Computed values

cubic dicopper selenide (Cu$_{2}$Se) (Pn$\bar{3}$m) by DFT-LDA -> mean atomic volume 22.4 Å^3/atom [experiment: Cu2Se (F-43m): volume 16.60 Å³/atom (diffraction)]